{"compound": "vacancy-ordered double perovskite rubidium hexachlorostannate", "system": "+3% uniaxial strain along [110]", "method": "MACE-MPA-0 (machine-learned potential)", "volume [Å³/atom]": 32.0, "experimental value": "unstrained Rb2SnCl6 (Fm-3m): volume = 28.94 Å³/atom (diffraction)"}